Simulation summary

compound & symmetry & case & method & remark & result & experiment \\
\hline
HfTiO4 & - & (100) film, about 12 Å thick (on the ordered crystal's own axes), with Te for the outermost O & HSEsol & - & VBM depth below vacuum 5.44 eV & - \\
SnIn$_3$Au$_2$ & No. 166 & Cd-on-Au substitution ($\mathrm{Cd_{Au}}$) (next to 5 In and 3 Sn), 25% Cd doping & DFT (LDA) & - & electronic density of states near the Fermi level (within about 0.4 eV) 0.361 states/eV per atom & - \\
In$_4$Te$_2$SeS & No. 6 & atomically thin sheet, 1L & vdW-DF & - & calculated minimum direct band gap 1.136 eV & - \\
L12 Rh$_3$Hf & - & neutral H interstitial defect ($\mathrm{H_{i}}$), 32-atom host supercell & WC & - & electronic density of states near the Fermi level (within about 0.4 eV) 0.861 states/eV per atom & - \\
AlV$_3$ & No. 223 & Si-on-Al substitution ($\mathrm{Si_{Al}}$), substitution level 1/8 & r²SCAN+rVV10 & doubtful & electronic density of states near the Fermi level (within about 0.4 eV) 1.178 states/eV per atom; spin polarisation of the electronic states near the Fermi level -19.19 % & - \\
zinc blende SiGe & - & - & PBE0@PBE & - & calculated minimum direct band gap 3.063 eV & - \\
C15 Zn$_2$Hf & No. 227 & neutral Zn antisite on the Hf site ($\mathrm{Zn_{Hf}}$), 24-atom host supercell & DFT-r2SCAN & - & electronic density of states near the Fermi level (within about 0.4 eV) 0.659 states/eV per atom & - \\
stishovite (SiO$_2$) & No. 136 & (001) surface, film thickness 4.0 Å & DFT-PBE & - & mean nearest-neighbor separation 1.667 angstrom; film thickness t from the outermost nuclear positions 2.990 angstrom; shortest interatomic distance 1.638 angstrom & - \\
hexagonal CdCsBr$_3$(10$\bar{1}$0) & - & film thickness 6.8 Å & revPBE & - & VBM depth below vacuum 5.62 eV & - \\
GaAlN$_2$ & No. 156 & neutral Al antisite on the Ga site ($\mathrm{Al_{Ga}}$), 36-atom host supercell & PBE+D3(BJ) & - & calculated widest DOS gap near the Fermi level E$_F$ 3.283 eV; calculated ε(lowest unoccupied) − ε(highest occupied) 3.283 eV & - \\
NbAs(110) & No. 109 & film thickness 6.1 Å & DFT-PBE & doubtful: it includes the strain energy of another functional's geometry & surface energy σ 1.81 J/m² & - \\
TaNb2N3 & - & (10-10) film, about 7 Å thick ({11-20} on the underlying hexagonal axes), with P for the outermost N & DFT-r2SCAN & - & vacuum work function 4.21 eV & - \\
GeCrTe$_3$ & No. 148 & - & DFT (LDA) & - & magnetic moment per atom 0.60 μ_B/atom & saturation moment per atom 0.6 μB (layered van der Waals honeycomb, single crystal, 2 K, isothermal magnetization) \\
As$_4$SeS$_5$ & - & atomically thin sheet & PET-OMAD-S+D3(BJ) (machine-learned potential) & - & alloy formation energy referenced to the corresponding As$_2$Se$_3$ and As$_2$S$_3$ sheets -2.150 meV/atom & - \\
TaNb$_2$ZrSi$_8$ & No. 21 & neutral Nb-site vacancy ($\mathrm{V_{Nb}}$), 36-atom host supercell & rev-vdW-DF2 & - & electronic density of states near the Fermi level (within about 0.4 eV) 0.302 states/eV per atom & - \\
MgZnO2 & R-3m & neutral Zn vacancy, 28-atom cell & DFT-PBEsol & doubtful: the moment doesn't fit the electron count, so bands are partly filled on this k-mesh & total magnetization of the cell 1.846 μ_B; largest local magnetic moment (spin contribution) 0.126 μ_B & - \\
Cr$_2$AsSb(11$\bar{2}$0) & No. 187 & film thickness 3.8 Å & DFT-PBE & - & calculated energy gap 0.00 eV & - \\
alpha-Si$_3$N$_4$ & - & neutral Si antisite on the N site ($\mathrm{Si_{N}}$) (site 4 of 4), 28-atom host supercell & DFT-PBEsol & - & total magnetization of the cell 1 μ_B; largest local magnetic moment (spin contribution) 0.255 μ_B & - \\
SnMgSiO$_5$ & No. 38 & - & SevenNet-0 (machine-learned potential) & - & formation energy from the elements -2.18 eV/atom & - \\
Al$_3$Ga$_2$P$_4$As & No. 160 & - & DFT-PBE & - & formation energy from the elements -0.52 eV/atom & - \\
CdZn5S6 & P3m1 & neutral Zn vacancy (site 3 of 5), 48-atom cell & DFT (LDA) & doubtful: the moment doesn't fit the electron count, so bands are partly filled on this k-mesh & total magnetization of the cell 0.669 μ_B; largest local magnetic moment (spin contribution) 0.112 μ_B & - \\
SnHfSe$_4$ & - & atomically thin sheet & DFT-PBEsol & - & vacuum work function 5.78 eV & - \\
Al$_2$Ga$_3$PAs$_4$ & No. 8 & - & DFT-PBE & - & mean Ga–neighbor distance (4 nearest neighbors) 2.467 angstrom & - \\
Ga2Al3P2As3 & Cm & - & DFT (LDA) & doubtful & effective mass of electrons 0.33 m_0 & - \\